| Compound | Space group | System | Functional | Remark | Result | lab value |
|---|---|---|---|---|---|---|
| 4H-silicon carbide(10-10) slab | - | slab thickness 5.4 Å, H-passivated | HSE06@PBE | - | calculated band gap 4.2 eV | bulk SiC (4H, P63mc): band gap = 3.26 eV (below 5 K) |
| FeB4 | Pnnm | (010) surface, 7.9 Å film | LDA | - | work function 6.0 eV | - |
| Bi2Sb2Se2STe3 | - | 2D sheet | PW91 | - | energy of mixing from Bi2Sb2Se3Te3 and Bi2Sb2S3Te3 as such sheets 1.109 meV/atom | - |
| InSbSeTe2 | R3m | sheet, 2 layers | LDA | doubtful: the gap is so narrow that the bands may be crossed or inverted | calculated smallest direct gap 0.237 eV | - |
| TaPbSe2 | P-6m2 | - | PBEsol | - | formation energy -0.7 eV/atom | - |
| GeSb4Te4 | P-3m1 | neutral antimony-on-germanium antisite (SbGe), relative to the pure elements, supercell of 36 atoms | PBE | doubtful | formation energy 0.4 eV | - |
| PtPdSi2 | P21/m | - | PBE | - | lattice constant a 5.619 Å; lattice constant b 3.574 Å; lattice constant c 6.064 Å; density 9.754 g/cm³; mean distance to the nearest neighbour 2.447 Å; β of the conventional cell 90.16 ° | - |
| 4H-tin disulfide | - | - | HSE06@PBE | - | calculated band gap 1.9 eV | band gap = 2.22 eV (4-layer polytype, optical absorption) |
| tin | P63/mmc | phosphorus on a lattice site (PSn) (site 1 of 2), P doping level: 3.12% | PBEsol | - | density of states within about 0.4 eV of the Fermi level 0.160 states/eV per atom | - |
| LiVO2 | P4/mmm | palladium substituting for lithium (Pd(Li)), 1-in-8 replacement | WC | doubtful: it includes the strain energy of another functional's geometry | substitution energy 6.5 eV | - |
| SrAu5 | P6/mmm | - | PET-OMat-S (machine-learned potential) | - | volume 22 Å³/atom | volume = 21.10 Å³/atom (diffraction) |
| W2Re | - | (001)-cut slab, approximately 13 Å thick, {110} in cubic notation, with molybdenum replacing the outermost tungsten | r2SCAN | - | work function 4.7 eV | - |
| Zn2GaAl3O8 | Cm | neutral aluminum vacancy defect (VAl) (site 2 of 3), relative to the pure elements, supercell of 28 atoms | r2SCAN | doubtful: it includes the strain energy of another functional's geometry | formation energy 11.4 eV | - |
| SrBiS2F | - | neutral sulfur vacancy defect (VS) (5-fold site) in a sheet, calculated in a cell of 20 atoms | SCAN | - | work function 4.3 eV | - |
| MgZnO2(110) slab | P4/mmm | 17.0 Å thick | rigid-ion Morse (force field) | - | surface energy 1.1 J/m2 | - |
| CsRbCd2F6 | Fm-3m | - | PBE | - | mean electronic relative permittivity 2.491; long-wavelength refractive index (mean over directions) 1.578; birefringence (extraordinary less ordinary index) 0.000 | - |
| NaZnSb | P4/nmm | - | PBEsol | - | volume 24 Å³/atom | volume = 24.61 Å³/atom (diffraction) |
| Ga2GeTe | R3m | - | MACE-MPA-0 (machine-learned potential) | - | volume 27 Å³/atom | - |
| rock-salt SnSb | Fm-3m | (110) surface, 4.3 Å film | PBEsol | - | density of states within about 0.2 eV of the Fermi level 0.789 states/eV per atom | - |
| Ga3P2As(010) slab | Imm2 | 5.8 Å thick | PBEsol | - | electron affinity 5.0 eV | - |
| MgCu2-type BaPd2 | - | - | LAK | - | density of states within about 0.4 eV of the Fermi level 0.199 states/eV per atom | - |
| alpha-quartz BeF2 | P3121 | (0001) surface, 5.3 Å film | HSE06@PBE | - | calculated band gap 9.5 eV | - |
| Nb3WSi8 | Immm | neutral niobium vacancy defect (VNb) (site 1 of 2), calculated in a cell of 36 atoms | LDA | - | density of states within about 0.4 eV of the Fermi level 0.380 states/eV per atom | - |
| BaFe2S3(110) slab | Cmcm | 6.8 Å thick | PBE | doubtful | mean distance to the nearest neighbour 2.330 Å; distance between the film's outermost nuclei 5.474 Å; shortest distance between two atoms 2.159 Å | - |